First-principles data

According to PBE, LaNi2P2 (space group I4/mmm, no. 139) has a mean atomic volume of 15.5 Å³ per atom. Measurements on it find a volume of 15.47 Å³/atom (diffraction).

At the PBE+rVV10L level, the (110) MnRhP4 surface (space group P2/m, no. 10) (4.8 Å film) (remark: doubtful) shows a workfunction of 4.84 eV.

According to PET-OMat-S (machine-learned potential), La7Sc (space group P-6m2, no. 187) (remark: doubtful: the cell and its end members may not have kept one structure) has a mixing enthalpy (reference states: Sc and La, both in space group P63/mmc) of 21.73 meV per atom.

According to HSE06@PBE, the (100) Te8Se surface (space group C2, no. 5) (11.1 Å film) has an ionisation energy of 4.98 eV.

At the r²SCAN level, TaNbO5 (space group C2/m, no. 12) (remark: doubtful: it includes the strain energy of another functional's geometry) shows an excess enthalpy over a mechanical mixture of Cmmm Ta2O5 and Cmmm Nb2O5 of -0.262 meV per atom.

According to LDA, neutral V_N (site 2 of 6) in In2GaN3 (space group P3m1, no. 156) (36-atom cell) has an avg. 1NN radial relaxation around the defect (+ outward, − inward) of -0.106 Å and a greatest distance moved by any host atom of 0.131 Å.

According to LDA, the (100) Sr2ZrTiO6 surface (space group I4/m, no. 87) (11.1 Å film) has a CBM depth below vacuum of 3.42 eV.

At the HSE06@PBE level, the (110) surface of BaSrF2Cl2 (space group Imma) (6.5 Å film) shows a theoretical band gap Eg of 6.28 eV.

According to PBE, Si2GeO6 (space group C2, no. 5) has a mean atomic volume of 13.7 Å³ per atom.

According to SCAN, Hf2TaNbC4 (space group P2/m) has a near-Fermi-level density of states (DOS, window half-width ≈ 0.4 eV) of 0.276 states/eV per atom.

According to PBE, L12 PtNi3 (space group Pm-3m, no. 221) has a total magnetic moment per atom of 0.63 μB/atom. Experimentally, PtNi3 (Pm-3m) has a saturation moment per atom of 0.415 μB (Cu3Au type, 0 K, ordered state).

According to PBE, the (001) anticotunnite Na2S surface (4.2 Å film) has a CBM depth below vacuum of 1.37 eV.

According to r²SCAN, the (010) TlTaS3 surface (space group Pnma, no. 62) (3.5 Å film) has a theoretical band gap Eg of 1.58 eV. Experimentally, bulk TlTaS3 (Pnma) has an optical gap of 0.78 eV (at an unstated temperature).

At the PET-OMat-S (machine-learned potential) level, BVS4 (space group I-4) shows an arithmetic mean of the Voigt and Reuss shear moduli of 13.55 GPa, a VRH Young's modulus of 33.18 GPa, an elastic constant C11 of 31.92 GPa, an elastic constant C12 of 4.16 GPa, an elastic constant C13 of 18.17 GPa and an elastic constant C33 of 54.43 GPa.

At the r²SCAN+D3(BJ) level, a freestanding sheet of CrSiTe3 (space group R-3, no. 148) (1 layer) shows a cleavage energy Ecl of 0.32 J/m2.

At the r²SCAN+D4 level, the (11-20) surface of 2H-SiC (space group P63mc) (9.2 Å film, hydrogen-capped) shows a theoretical band gap Eg of 3.25 eV. Experimentally, bulk SiC (2H, P63mc) has a band gap of 3.2 eV.

At the PET-OMat-S (machine-learned potential) level, the (110) Fe2CoNi surface (space group P4/mmm, no. 123) (6.1 Å film) shows a γ_surf of 2.06 J/m2.

According to MACE-MPA-0 (machine-learned potential), the (110) surface of Fe (space group Im-3m) (13.6 Å film) has a γ_surf of 2.33 J/m2. When Fe (α (bcc), Im-3m) is measured, the mean surface energy is 2.2 J/m².

At the PET-OMat-S (machine-learned potential) level, neutral Al_As (next to 3 Al and 1 Ga) in GaAl3PAs3 (space group R3m, no. 160) (32-atom cell, from the pure elements) shows an E_f of 3.04 eV.

According to MACE-MPA-0+D3(BJ) (machine-learned potential), a freestanding sheet of WSSe (space group P-3m1, no. 164) (1 layer) has a cleavage energy Ecl of 0.54 J/m2.

At the PBE level, the (111) surface of L12 Fe3Ni (space group Pm-3m) (8.0 Å film) shows a total magnetic moment per atom of 2.03 μB/atom.

At the PBEsol level, the (10-10) hexagonal CdSe surface (14.9 Å film) shows a CBM depth below vacuum of 4.68 eV. Measurements on CdSe (P63mc) find an electron affinity of 4.95 eV (approximate value).

According to LAK, TaNbP2O10 (space group P4mm, no. 99) has a formation energy of -2.87 eV atom⁻¹.

At the LDA level, Zn3CdTe4 (space group P-43m) shows an incompressibility of 53 GPa.

At the SevenNet-0 (machine-learned potential) level, full-Heusler VCo2Si shows a mean atomic volume of 11.4 Å³ per atom.

According to MACE-MPA-0 (machine-learned potential), In3GaAl2N6 (space group Cm, no. 8) has a ΘD (elastic) of 491.7 K.

According to PBE+D3, the (001) θ-Al2O3 surface (10.9 Å film) (remark: doubtful: it includes the strain energy of another functional's geometry) has a γ_surf of 1.83 J/m2. As measured, Al2O3 (phase not stated) has a mean surface energy of 0.905 J/m² (polycrystal).

According to PET-OMAD-S (machine-learned potential), Ga2AlP2As (space group P3m1, no. 156) has an elastic constant C44 of 35.97 GPa.

According to LDA, the (100) MgSn surface (space group Pmmn, no. 59) (7.1 Å film) has a near-Fermi-level density of states (DOS, window half-width ≈ 0.2 eV) of 0.404 states/eV per atom.

According to PBEsol, neutral V_Ge (next to 2 Ge, 1 Mo, 3 Si and 4 W) in W2Mo2Ge3Si5 (space group Pm, no. 6) (24-atom cell) has a near-Fermi-level density of states (DOS, window half-width ≈ 0.4 eV) of 0.392 states/eV per atom.

According to PBE+D3(BJ), a sheet of HfSeS (space group P3m1) (2 layers) has a CBM depth below vacuum of 5.04 eV.

According to PBE+D3(BJ), a freestanding sheet of 3R-MoS2 (space group R3m, no. 160) (3 layers) has a cleavage energy Ecl of 0.55 J/m2.